Formula; Space group; Case; Theory; Remark; Result; experiment
NaSbTe2; R-3m, rhombohedral; uniaxially strained by +1.2% along [0001]; DFT-PBEsol; doubtful; orientationally averaged effective hole mass (harmonic average) 0.468 m0; -
TaNb5C2N4; C2/m, monoclinic; under biaxial strain of -0.8% in the (010) plane; DFT (r2SCAN); -; "distance from carbon to the furthest atom in its first coordination sphere 2.184 Å; lattice strain perpendicular to the (010) planes 0.594 %"; -
WC-type chromium monocarbide; -; -; MACE-MPA-0 (machine-learned potential); -; lowest q = 0 optical phonon frequency ν_opt (minus sign if imaginary) 368.3 cm^-1; -
ScBiMn2O6; R3, rhombohedral; uniaxially strained by +2.4% along [0001]; PBE0; -; largest local magnetic moment (spin contribution) 4.310 μ_B; -
hcp thallium; -; -; PET-OMat-S (machine-learned potential); -; mean atomic volume 31.5 Å3/atom; volume = 28.57 Å³/atom (297 K, diffraction)
GeSi2O6; C2, monoclinic; under biaxial strain of +3% in the (001) plane; HSEsol; -; computed energy gap 6.31 eV; -
SnWO5; Cm, monoclinic; under biaxial strain of -0.75% in the (001) plane; DFT-PBEsol; -; effective mass of electrons 1.69 m0; -
CsLiCoF4; P21/c; -; DFT (r2SCAN); -; computed band gap on the k-point mesh, which may exceed the true gap (0 if below 0.1 eV) 2.52 eV; -
NiCu2; I4/mmm, tetragonal; under biaxial strain of +1.6% in the (001) plane; MEAM (force field); -; lowest q = 0 optical phonon frequency ν_opt (minus sign if imaginary) 146.5 cm^-1; -
CdTe2; Pa-3, cubic; -; MACE-MPA-0+D3(BJ) (machine-learned potential); -; formation energy -0.21 eV per atom; -
FeCoPtNi; Pmmm, orthorhombic; 6 GPa; DFT (r2SCAN); -; magnetic moment per atom 1.53 μB per atom; Fe0.25Co0.25Ni0.25Pt0.25 (alloy, Fm-3m) at ambient pressure: saturation moment per atom = 1.456 μB (50 K, isothermal magnetization curve)
sodium bromide; Fm-3m, cubic; lattice fixed to that of AgBr; DFT-PBEsol; -; effective mass of electrons 0.29 m0; -
MnP-type nickel monosilicide; Pnma, orthorhombic; -; GFN1-xTB (tight binding); doubtful: it relaxed to a cell whose proportions differ from the given one's by over 8%; lowest q = 0 optical phonon frequency ν_opt (minus sign if imaginary) 73.38 cm^-1; -
Pd5B; I4/mmm, tetragonal; uniaxially strained by -1.2% along [110]; DFT-PBE; -; mean lateral strain ε_lat 0.410 %; -
SrLa2Cu2O6; I4/mmm, tetragonal; -; DFT-PBEsol; -; mean atomic volume 13.1 Å3/atom; -
AlGaO3; R3c, rhombohedral; under biaxial strain of -1% in the (11-20) plane; MACE-MPA-0 (machine-learned potential); -; mean atomic volume 9.2 Å3/atom; -